monoclinic SbSeS in C2/m, at 1.5 GPa | revPBE+D3(BJ) | mean atomic volume: 22.7 A^3/atom
tetragonal Ni3Co2Si10 in I4/mmm, -2.25% (001) biaxial strain | GFN1-xTB (tight binding) | mean atomic volume: 14.3 A^3/atom
KLaHf2O6 in P4/mmm | r2SCAN+D3(BJ)-ATM | mean atomic volume: 13.8 A^3/atom
orthorhombic CoMnY in Imma, -1% (001) biaxial strain | MACE-MPA-0 (machine-learned potential) | mean atomic volume: 16.2 A^3/atom
Te-I | PBE+D4 | mean atomic volume: 32.0 A^3/atom; vs experimental value: volume = 33.94 Å³/atom (diffraction)
trigonal ordered W0.5Mo0.5S1.5Te0.5 in P3m1 | PBE+D3(BJ) | mean atomic volume: 18.8 A^3/atom
Sr2CaSn3O9 in P4/mmm, at 4.5 GPa | DFT-r2SCAN | mean atomic volume: 13.0 A^3/atom
CsCl-type PtSc | r2SCAN+rVV10 | mean atomic volume: 17.6 A^3/atom; vs experimental value: volume = 17.45 Å³/atom (diffraction)